{"compound": "orthorhombic TaNb3C2N2", "space_group": "Pmm2", "method": "BLYP", "electronic DOS in a window of about ±0.2 eV centered on the Fermi energy [states/eV per atom]": 0.590}
{"compound": "rhombohedral Cd2STe", "space_group": "R3m", "system": "+2% uniaxial strain along [1-100]", "method": "GGA-PBE", "strain energy [meV per atom]": 1.570, "axial stress under uniaxial loading (tensile positive) [GPa]": 0.814}
{"compound": "tetragonal BiSbO4", "space_group": "P-4m2", "method": "DFT-LDA", "electronic DOS in a window of about ±0.2 eV centered on the Fermi energy [states/eV per atom]": 0.281}
{"compound": "Ag3In4", "space_group": "I4/mmm", "system": "+1.5% uniaxial strain along [001], other dimensions held", "method": "r²SCAN", "avg. NN distance r_NN [angstrom]": 3.022, "shortest bond length from In to its first coordination sphere [angstrom]": 2.975, "longest In–X distance (X = first-shell neighbor) [angstrom]": 3.406}
{"compound": "trigonal In6PAs2Sb3", "space_group": "P3m1", "method": "r²SCAN", "incompressibility [GPa]": 50}
{"compound": "cubic Al3Mn", "space_group": "Pm-3m", "method": "SevenNet-0 (machine-learned potential)", "volume per atom [A^3/atom]": 14.1}
{"compound": "rhombohedral TiTaC2", "space_group": "R-3m", "system": "+0.5% biaxial strain in the (0001) plane", "method": "GGA-PBEsol", "electronic DOS in a window of about ±0.2 eV centered on the Fermi energy [states/eV per atom]": 0.296, "mean magnitude of the group velocity on the Fermi surface [10⁵ m/s]": 6.720, "strain energy [meV per atom]": 0.960, "average in-plane stress (tensile positive) [GPa]": 3.053}
{"compound": "tetragonal VTaO4", "space_group": "P-4m2", "method": "r²SCAN", "maximum site-projected spin moment [μ_B]": 1.875}
{"compound": "Co2Si", "space_group": "P63/mmc", "system": "at 16 GPa", "method": "PW91", "electronic DOS in a window of about ±0.2 eV centered on the Fermi energy [states/eV per atom]": 0.772}
{"compound": "Cu2V2O7", "space_group": "C2/m", "system": "+2.25% shear strain between [100] and [010]", "experimental value": "unstrained Cu2V2O7 (Fdd2): ordered moment 0.93 μB (for Cu, neutron diffraction)", "method": "PBE+U", "maximum site-projected spin moment [μ_B]": 0.660}
{"compound": "VS2", "system": "freestanding sheet", "method": "MACE-MPA-0 (machine-learned potential)", "min. optical phonon freq. at Γ (imag. as negative) [cm⁻¹]": 193.6}
{"compound": "PtTaRu2", "space_group": "Fm-3m", "method": "GGA-PBE", "volume per atom [A^3/atom]": 15.4}
{"compound": "tetragonal Al2PAs", "space_group": "P-4m2", "method": "PET-OMAD-S (machine-learned potential)", "Voigt–Reuss–Hill shear modulus [GPa]": 38.49, "E_VRH [GPa]": 98.80, "elastic stiffness constant C11 [GPa]": 137.0, "elastic stiffness constant C12 [GPa]": 34.17, "elastic stiffness constant C13 [GPa]": 58.57, "elastic stiffness constant C33 [GPa]": 108.3}
{"compound": "Ti6ZnSn", "space_group": "P-6m2", "system": "-0.5% biaxial strain in the (11-20) plane", "method": "GGA-PBEsol", "strain perpendicular to the (11-20) plane [%]": 0.492}
{"compound": "hexagonal AlVO2Se2", "space_group": "P-6m2", "system": "at 2 GPa", "method": "PBE+D3(BJ)", "maximum site-projected spin moment [μ_B]": 0.363}
{"compound": "tetragonal ScAgTi2O6", "space_group": "I-42m", "method": "GGA-PBE", "hole eff. mass (directional harmonic avg.) [m_0]": 1.737}